DFT results

Within GGA-PBEsol, ordered In0.25Al0.75N [Cm, no. 8] (uniaxial strain ε = +0.5% along [001]) is found to have a lattice constant a of 11.78 Å, a lattice constant b of 3.201 Å, a lattice constant c of 5.602 Å, a density of 4.482 g/cm³, a mean distance to the nearest neighbour of 1.921 Å and a shortest distance from N to its first shell of neighbours of 1.862 Å.
Within GGA-PBEsol, Hf4AuAgAl6 [C2/m] is found to have a lattice constant a of 9.001 Å, a lattice constant b of 5.287 Å, a lattice constant c of 9.155 Å, a density of 9.570 g/cm³, a mean distance to the nearest neighbour of 2.761 Å and a β of the conventional cell of 109.9 °.
Mn2Cr2Er2Ge5 [C2/c, no. 15] was studied in GGA-PBE, where its lattice constant a equals 9.401 Å, its lattice constant b equals 16.85 Å, its lattice constant c equals 5.416 Å and its β of the conventional cell equals 121.4 °.
Within r²SCAN, InAg [P4/mmm, no. 123] (biaxially strained by +2% in the (110) plane) is found to have a lattice constant a of 3.083 Å, a lattice constant c of 4.380 Å, a density of 8.890 g/cm³, a mean distance to the nearest neighbour of 3.057 Å, a shortest distance from In to its first shell of neighbours of 3.057 Å and a longest distance from In to its first shell of neighbours of 3.122 Å.
Within r²SCAN+D3(BJ), Ga2In6Te3Se5 [Pm, no. 6] (biaxially strained by +1% in the (001) plane) is found to have a lattice constant a of 7.123 Å, a lattice constant b of 4.101 Å, a lattice constant c of 17.05 Å, a density of 5.356 g/cm³, a mean distance to the nearest neighbour of 2.642 Å and a shortest distance from Ga to its first shell of neighbours of 2.512 Å.
Within r²SCAN+D3(BJ), TiZrS3Se [P3m1, no. 156] (uniaxial strain ε = -1% along [11-20]) is found to have a lattice constant a of 3.573 Å, a lattice constant c of 11.68 Å, a density of 4.066 g/cm³, a mean distance to the nearest neighbour of 2.510 Å, a shortest distance from S to its first shell of neighbours of 2.451 Å and a longest distance from S to its first shell of neighbours of 2.529 Å.
Within PBE+D3(BJ), 1T-TiSe2 [P-3m1] (+0.5% biaxial strain in the (0001) plane) is found to have a lattice constant a of 3.499 Å, a lattice constant c of 5.842 Å, a density of 5.518 g/cm³, a mean distance to the nearest neighbour of 2.544 Å, a shortest distance from Ti to its first shell of neighbours of 2.544 Å and a longest distance from Ti to its first shell of neighbours of 2.544 Å. When unstrained TiSe2 (P-3m1) is measured, a = 3.54 Å. When unstrained TiSe2 (hexagonal, P-3m1) is measured, the density is 5.26 g/cm³.
Within DFT-LDA, Zn2CdSe3 [P3m1, no. 156] is found to have a lattice constant a of 4.036 Å, a lattice constant c of 9.989 Å, a density of 5.658 g/cm³ and a mean distance to the nearest neighbour of 2.443 Å.
Sc2YTiO6 [R32, no. 155] (pressurized to 10 GPa) was studied in GGA-PBE, where its lattice constant a equals 5.477 Å, its lattice constant c equals 13.43 Å, its density equals 4.608 g/cm³, its mean distance to the nearest neighbour equals 2.001 Å, its shortest distance from Sc to its first shell of neighbours equals 2.026 Å and its longest distance from Sc to its first shell of neighbours equals 2.100 Å.
ordered Ga0.8Al0.2P [Imm2, no. 44] was studied in GGA-PBE, where its lattice constant a equals 3.894 Å, its lattice constant b equals 19.46 Å, its lattice constant c equals 5.503 Å, its density equals 3.669 g/cm³, its mean distance to the nearest neighbour equals 2.382 Å and its shortest distance from Al to its first shell of neighbours equals 2.379 Å.
Within GGA-PBEsol, MgHg2Te3 [I-4m2] (-0.8% uniaxial strain along [110]) is found to have a lattice constant a of 4.598 Å, a lattice constant c of 19.38 Å, a density of 6.553 g/cm³, a mean distance to the nearest neighbour of 2.802 Å, a shortest distance from Mg to its first shell of neighbours of 2.787 Å and a longest distance from Mg to its first shell of neighbours of 2.787 Å.
TaInSr2O6 [I4/m, no. 87] was studied in r²SCAN, where its lattice constant a equals 5.716 Å, its lattice constant c equals 8.264 Å, its density equals 6.973 g/cm³ and its mean distance to the nearest neighbour equals 2.126 Å. In the lab, TaInSr2O6 (I4/m) shows a = 5.778, c = 8.193 Å (diffraction).
Within PBE+U, Co3K2Ge5O14 [P-1, no. 2] is found to have a lattice constant a of 6.151 Å, a lattice constant b of 7.169 Å and a lattice constant c of 7.945 Å.
ordered Sn0.25Ge0.125Si0.625 [Cmm2, no. 35] was studied in GGA-PBEsol, where its lattice constant a equals 8.077 Å, its lattice constant b equals 8.104 Å, its lattice constant c equals 5.766 Å, its density equals 3.964 g/cm³ and its mean distance to the nearest neighbour equals 2.441 Å.
Within GGA-PBEsol, LiAsF6 [R-3, no. 148] (remark: doubtful) is found to have a lattice constant a of 5.021 Å. Measurements on it find a = 5.016, c = 13.028 Å (powder XRD).
Within GGA-PBEsol, NiFeLi2O4 [I-4m2, no. 119] (biaxially strained by -1.6% in the (110) plane) is found to have a lattice constant a of 3.993 Å, a lattice constant c of 7.992 Å, a density of 5.017 g/cm³, a mean distance to the nearest neighbour of 1.906 Å, a shortest distance from Li to its first shell of neighbours of 1.999 Å and a longest distance from Li to its first shell of neighbours of 2.140 Å.
Within GGA-PBEsol, K3B2Nb3O12 [P31m] (+2.4% biaxial strain in the (0001) plane) is found to have a lattice constant a of 9.016 Å, a lattice constant c of 3.858 Å, a density of 3.727 g/cm³, a mean distance to the nearest neighbour of 1.862 Å, a shortest distance from K to its first shell of neighbours of 2.864 Å and a longest distance from K to its first shell of neighbours of 3.347 Å. In experiments on unstrained K3B2Nb3O12 (P31m), a = 8.753, c = 3.966 Å (diffraction).
Within GGA-PBE, NiCo7Fe8 [P4/mmm, no. 123] (pressurized to 3 GPa) is found to have a lattice constant a of 2.833 Å, a lattice constant c of 22.61 Å, a density of 8.401 g/cm³, a mean distance to the nearest neighbour of 2.449 Å, a shortest distance from Co to its first shell of neighbours of 2.438 Å and a longest distance from Co to its first shell of neighbours of 2.455 Å.
Within GGA-PBEsol, HgCdSTe [R3m] (-0.75% biaxial strain in the (10-10) plane) is found to have a lattice constant a of 4.378 Å, a lattice constant c of 21.30 Å, a density of 6.713 g/cm³, a mean distance to the nearest neighbour of 2.606 Å, a shortest distance from Te to its first shell of neighbours of 2.754 Å and a longest distance from Te to its first shell of neighbours of 2.802 Å.
Within rVV10, Ge2SSe [Amm2] (at 1 GPa) is found to have a lattice constant a of 4.019 Å, a lattice constant b of 3.992 Å, a lattice constant c of 11.12 Å, a density of 4.768 g/cm³, a mean distance to the nearest neighbour of 2.477 Å and a mean distance from the Ge site to its first shell of neighbours of 2.715 Å.
Within GGA-PBE, tetragonal LaOCl [P4/nmm, no. 129] (biaxially strained by -3% in the (001) plane) is found to have a lattice constant a of 4.006 Å, a lattice constant c of 7.305 Å, a density of 5.394 g/cm³, a mean distance to the nearest neighbour of 2.633 Å, a shortest distance from O to its first shell of neighbours of 2.369 Å and a longest distance from O to its first shell of neighbours of 2.369 Å. Measurements on unstrained LaOCl (PbFCl type, P4/nmm) find a = 4.119, c = 6.883 Å and a density of 5.41 g/cm³ (X-ray density from lattice constants, X-ray diffraction).
Within GGA-PBEsol, Fe3Co10Pt [P3m1] is found to have a lattice constant a of 2.509 Å, a lattice constant c of 28.34 Å, a density of 10.23 g/cm³ and a mean distance to the nearest neighbour of 2.447 Å.
Within PBE+D3(BJ), WNbS3Se [P3m1, no. 156] (uniaxial strain ε = +1% along [11-20]) is found to have a lattice constant a of 3.262 Å, a lattice constant c of 12.12 Å, a density of 6.678 g/cm³, a mean distance to the nearest neighbour of 2.455 Å, a shortest distance from Nb to its first shell of neighbours of 2.455 Å and a longest distance from Nb to its first shell of neighbours of 2.464 Å.
Within GGA-PBEsol, B2 RhZr is found to have a lattice constant a of 3.254 Å, a density of 9.358 g/cm³ and a mean distance to the nearest neighbour of 2.818 Å. Measurements on RhZr (Pm-3m) find a = 3.295 Å (diffraction).
Within GGA-PBEsol, Y2SrTiO6 [R32] (at 2 GPa) is found to have a lattice constant a of 5.791 Å, a lattice constant c of 14.72 Å, a density of 4.768 g/cm³, a mean distance to the nearest neighbour of 2.018 Å, a shortest distance from Y to its first shell of neighbours of 2.125 Å and a longest distance from Y to its first shell of neighbours of 2.367 Å.
ordered Sn0.2Si0.8C [R3m, no. 160] (biaxially strained by +3% in the (0001) plane) was studied in GGA-PBEsol, where its lattice constant a equals 3.269 Å, its lattice constant c equals 38.94 Å, its density equals 4.026 g/cm³, its mean distance to the nearest neighbour equals 1.913 Å, its shortest distance from Si to its first shell of neighbours equals 1.860 Å and its longest distance from Si to its first shell of neighbours equals 1.981 Å.
MoTi3N2 [Imm2, no. 44] was studied in GGA-PBE, where its lattice constant a equals 4.167 Å, its lattice constant b equals 4.190 Å, its lattice constant c equals 8.635 Å, its density equals 5.894 g/cm³, its mean distance to the nearest neighbour equals 2.028 Å and its shortest distance from Mo to its first shell of neighbours equals 2.061 Å.
Al3In2Sc2N7 [R3m, no. 160] (biaxially strained by -3% in the (0001) plane) was studied in GGA-PBEsol, where its lattice constant a equals 2.986 Å, its lattice constant c equals 53.66 Å, its density equals 5.994 g/cm³, its mean distance to the nearest neighbour equals 2.114 Å, its shortest distance from Al to its first shell of neighbours equals 2.047 Å and its longest distance from Al to its first shell of neighbours equals 2.080 Å.
PdIrTi2Si4 [Pm, no. 6] (uniaxial strain ε = -0.75% along [010]) was studied in r²SCAN, where its lattice constant a equals 4.777 Å, its lattice constant b equals 3.868 Å, its lattice constant c equals 6.390 Å, its density equals 7.244 g/cm³, its mean distance to the nearest neighbour equals 2.458 Å and its shortest distance from Ir to its first shell of neighbours equals 2.395 Å.
Ti2ZrBa3O9 [Pmm2, no. 25] was studied in r²SCAN, where its lattice constant a equals 4.078 Å, its lattice constant b equals 12.10 Å, its lattice constant c equals 4.160 Å, its density equals 6.011 g/cm³, its mean distance to the nearest neighbour equals 2.125 Å and its shortest distance from Zr to its first shell of neighbours equals 2.039 Å.
ordered Cd0.5Zn0.5Se [P63mc, no. 186] (biaxially strained by +3% in the (0001) plane) was studied in GGA-PBEsol, where its lattice constant a equals 4.253 Å, its lattice constant c equals 13.37 Å, its density equals 5.321 g/cm³, its mean distance to the nearest neighbour equals 2.516 Å, its shortest distance from Se to its first shell of neighbours equals 2.446 Å and its longest distance from Se to its first shell of neighbours equals 2.636 Å.
Within GGA-PBE, BiMn2ScO6 [R3] (-2.4% biaxial strain in the (0001) plane) is found to have a lattice constant a of 5.266 Å, a lattice constant c of 14.59 Å, a density of 6.537 g/cm³, a mean distance to the nearest neighbour of 2.024 Å, a shortest distance from Bi to its first shell of neighbours of 2.343 Å and a longest distance from Bi to its first shell of neighbours of 2.421 Å.